BiHfSr2O6 [P2_1/c] by vdW-DF2 (remark: doubtful: it includes the strain energy of another functional's geometry) → E_form -2.86 eV/atom
NdNaSe2 [R-3m] by HSE06 hybrid DFT → maximum atom-resolved spin moment 2.995 μ_B
NbS [P-6m2], +2% biaxial strain in the (10-10) plane, other dimensions held by HSEsol → average DOS within approximately ±0.2 eV of the Fermi level 0.526 states/eV per atom, mean Fermi speed 6.755 10⁵ m/s, ΔE vs. the undeformed cell 18.77 meV per atom, mean in-plane stress σ∥ (positive = tensile) 9.586 GPa
VSeS [R-3m], in the unit cell of TaSeS by DFT-LDA → average DOS within approximately ±0.2 eV of the Fermi level 0.560 states/eV per atom, spin polarization near EF 36.82 %, maximum atom-resolved spin moment 1.053 μ_B
InLiO2 [R-3m] by DFT-LDA → volume per atom 13.1 Å³ per atom
C6N4 [P21/c], +1.6% biaxial strain in the (010) plane by DD-RSH-CAM → theoretical E_gap 4.59 eV
Pt2VTeSe5 [Cm] by PBEsol+SOC → magnetic moment per atom 0.09 Bohr magnetons per atom
Ta2Se3 [P2_1/m], (001)-plane biaxial strain: +3%, cell clamped out of plane by LAK → average DOS within approximately ±0.2 eV of the Fermi level 0.387 states/eV per atom
SnIr7 [Fm-3m], [110] axis strained by +2.4%, remaining dimensions unchanged by HSE06 hybrid DFT → average DOS within approximately ±0.2 eV of the Fermi level 0.531 states/eV per atom
weberite-type NbLa3O7 [Pnma] by optPBE-vdW (remark: doubtful) → electron effective mass m* 1.59 m_0
C2H4N2S2 [P2_1/c], pressure: 4 GPa by vdW-DF2 (remark: doubtful) → electron effective mass m* 2.35 m_0
ZnMnIn2F6 [Fm-3m], ε_[110] = -3%, uniaxial by MACE-MPA-0 (machine-learned potential) → volume per atom 15.4 Å³ per atom
PtVS2Te2 [P2/m], in the unit cell of NbPtS2Te2 by vdW-DF-cx → average DOS within approximately ±0.2 eV of the Fermi level 0.706 states/eV per atom, spin polarization near EF 41.43 %, maximum atom-resolved spin moment 1.267 μ_B
VZr2Hf3N6 [P3m1] by HISS → volume per atom 11.2 Å³ per atom
NaRuBiSbO6 [R3], -1.2% biaxial strain in the (0001) plane by r2SCAN meta-GGA → strain along the (0001) plane normal 1.403 %
Sc4Pt2PdLi [R-3m] by DFT (PBEsol) → average DOS within approximately ±0.2 eV of the Fermi level 0.813 states/eV per atom
C4H3BrN2 [P21/c], at 6 GPa by rVV10 (remark: without LO-TO splitting) → highest phonon wavenumber at q = 0 (without LO–TO splitting) 3148 1/cm
Sc4ZrZn5 [P4/mmm] by HSE06 hybrid DFT → volume per atom 18.8 Å³ per atom
ZrNb3Se8 [R-3m] by GFN1-xTB (tight binding) (remark: doubtful: it relaxed to a cell whose proportions differ from the given one's by over 8%) → volume per atom 19.3 Å³ per atom
ilmenite-type SnZnO3 [R-3], ε_[0001] = -1%, uniaxial by r2SCAN meta-GGA → lattice parameter a 5.322 angstrom, lattice parameter c 13.94 angstrom, calculated density 6.766 g/cm3, average nearest-neighbor distance ⟨dNN⟩ 2.032 angstrom, shortest Zn–X distance (X in the first shell) 2.030 angstrom, maximum distance from Zn to its first-shell neighbors 2.287 angstrom; vs experiment: unstrained SnZnO3 (ilmenite, R-3): a = 5.284, c = 14.091 Å (powder X-ray diffraction)
ZrRbBr3 [P6_3/mmc] by MN15-L → average DOS within approximately ±0.2 eV of the Fermi level 0.511 states/eV per atom
CaGa4O7 [C2/c], +0.8% uniaxial strain along [100] by DFT (PBEsol) → volume per atom 13.6 Å³ per atom; vs experiment: unstrained CaGa4O7 (C2/c): volume 13.36 Å³/atom (diffraction)
SeO2 [Pmc21], +2% biaxial strain in the (010) plane by rev-vdW-DF2 (remark: doubtful: it relaxed to a cell whose proportions differ from the given one's by over 8%) → volume per atom 14.6 Å³ per atom; vs experiment: unstrained SeO2 (P42/mbc): volume 14.58 Å³/atom (139 K, diffraction)
Sn2GeTe6 [R-3] by DFT-LDA (remark: doubtful) → average DOS within approximately ±0.2 eV of the Fermi level 0.544 states/eV per atom